Simulation summary

Formula & Symmetry & System & Theory & Result & experiment \\
\hline
TiGeSi & P4/mmm & - & HISS+SOC & calculated band gap 0.00 eV & - \\
orthorhombic As1 Au1 K2 & Cmcm, #63 & - & RS-DDH & calculated band gap 1.77 eV & - \\
orthorhombic Ca1 Ni1 Rh1 & Imma, #74 & - & r²SCAN & lattice constant a 5.046 Å; lattice constant b 5.328 Å; lattice constant c 7.250 Å; density 6.873 g/cm³; mean distance to the nearest neighbour 2.697 Å & - \\
tetragonal Pb1 Se2 Sr1 & P4/mmm, #123 & - & GGA-PBEsol & volume 29.0 Å³/atom & - \\
tetragonal Sc1 Sn1 Te1 & P4/nmm, #129 & - & GGA-PBEsol & density of states within about 0.2 eV of the Fermi level 0.501 states/eV per atom & - \\
monoclinic S2 Se2 Te3 Y4 & C2, #5 & - & GGA-PBEsol & volume 27.7 Å³/atom & - \\
orthorhombic Al1 B2 N3 & Imm2, #44 & ε_[010] = -0.5%, uniaxial & PET-OMAD-S (machine-learned potential) & mean lattice thermal conductivity at 300 K 136.0 W/(m K); mean lattice thermal conductivity at 300 K with a single isotope of each element 144.0 W/(m K) & - \\
GaAsSSe3 & P1, #1 & cell parameters taken from InAsSSe3 & HSE & calculated smallest direct gap 2.490 eV & - \\
tetragonal Al1 Pd4 Zn3 & I4/mmm, #139 & - & r²SCAN & volume 14.0 Å³/atom & - \\
Cu2InGaSe2Te2 & C2 & - & HSE & calculated band gap 0.95 eV & - \\
cubic cobaltous sulfide & F$\bar{4}$3m, #216 & - & DFT-LDA & volume 14.3 Å³/atom & CoS (P63/mmc): volume 12.66 Å³/atom (diffraction) \\
tetragonal Sc2 Si1 & I4/mcm, #140 & - & MS0 & volume 20.7 Å³/atom & - \\